Computed values

[MACE-MPA-0 (machine-learned potential)] NaBaPbNbO6 in F-43m: bulk modulus = 129 GPa
[DFT (PBEsol)] InAl2P3 in #44: bulk modulus = 80 GPa
[PET-MAD-S 1.6 (machine-learned potential)] Mg2BeZn2Te5 in #119: bulk modulus = 43 GPa
[PET-OMat-S (machine-learned potential)] UPt4Au in #216: bulk modulus = 194 GPa
[DFT (PBEsol)] K2CuAuC4 in P4/mmm: bulk modulus = 39 GPa
[r2SCAN meta-GGA] LaRhAl4Si2 in P4/mmm: bulk modulus = 106 GPa
[SevenNet-0 (machine-learned potential)] Nb2V3Fe in #166: bulk modulus = 189 GPa
[DFT (PBEsol)] Ru4AuGa5 in #123: bulk modulus = 200 GPa
[PET-MAD-S 1.6+D3(BJ) (machine-learned potential)] Mg2Cd2Se3Te in #5: bulk modulus = 46 GPa
[MACE-MPA-0 (machine-learned potential)] Ir2Bi5O12 in C2/m: bulk modulus = 103 GPa
[DFT (PBEsol)] table salt in #160: bulk modulus = 17 GPa [measured: NaCl (B1 rock salt, Fm-3m): bulk modulus 25 GPa (300 K, earlier elasticity measurements)]
[DFT (PBEsol)] Ir2NiSn in P4/mmm: bulk modulus = 254 GPa